{"compound": "ordered Cd0.8Zn0.2Se0.2Te0.8", "space_group": "I-4m2, no. 119", "system": "(001)-plane biaxial strain: -2.25%", "method": "HSE06", "calculated smallest valence-to-conduction band gap at the same k-point [eV]": 1.434, "elastic strain energy [meV/atom]": 5.053, "mean in-plane stress σ∥ (positive = tensile) [GPa]": -1.119}
{"compound": "ScPO4", "space_group": "P21/c", "method": "DSH", "calculated smallest valence-to-conduction band gap at the same k-point [eV]": 6.428}
{"compound": "B7N5P2", "space_group": "I-4m2, no. 119", "system": "under 10 GPa", "method": "PBEsol", "calculated smallest valence-to-conduction band gap at the same k-point [eV]": 0.778}
{"compound": "ordered Cs0.5K0.5HS", "space_group": "Pm, no. 6", "system": "(100)-plane biaxial strain: -2%", "method": "HISS", "calculated smallest valence-to-conduction band gap at the same k-point [eV]": 4.661}
{"compound": "ordered YSc0.5In0.5N2", "space_group": "Cmmm, no. 65", "system": "uniaxial strain ε = -1% along [010]", "method": "TASK", "calculated smallest valence-to-conduction band gap at the same k-point [eV]": 1.788}
{"compound": "wurtzite indium(III) phosphide", "method": "HSE06", "calculated smallest valence-to-conduction band gap at the same k-point [eV]": 1.438, "expt.": "InP (P63mc): band gap 1.42 eV (nanostructure, 300 K, photoluminescence)"}
{"compound": "GaBP2", "space_group": "P-4m2, no. 115", "system": "uniaxial strain ε = +0.8% along [100]", "method": "HSEsol", "calculated smallest valence-to-conduction band gap at the same k-point [eV]": 1.342}
{"compound": "TlInCd2F4Cl2", "space_group": "I4mm, no. 107", "system": "under 4 GPa", "method": "HSE06", "calculated smallest valence-to-conduction band gap at the same k-point [eV]": 3.300}
{"compound": "ZrSn5N8", "space_group": "R-3m", "method": "HSE06", "calculated smallest valence-to-conduction band gap at the same k-point [eV]": 1.768}
{"compound": "Cs3VO4 (caesium orthovanadate)", "space_group": "Imm2, no. 44", "system": "at the lattice parameters of Tl3VO4", "method": "HSE06", "calculated smallest valence-to-conduction band gap at the same k-point [eV]": 5.557}
{"compound": "SnP (tin monophosphide)", "space_group": "C2/m, no. 12", "method": "RS-DDH", "calculated smallest valence-to-conduction band gap at the same k-point [eV]": 0.590}
{"compound": "Mg3Cd3Se2Te4", "space_group": "P3m1, no. 156", "method": "TASK", "calculated smallest valence-to-conduction band gap at the same k-point [eV]": 2.481}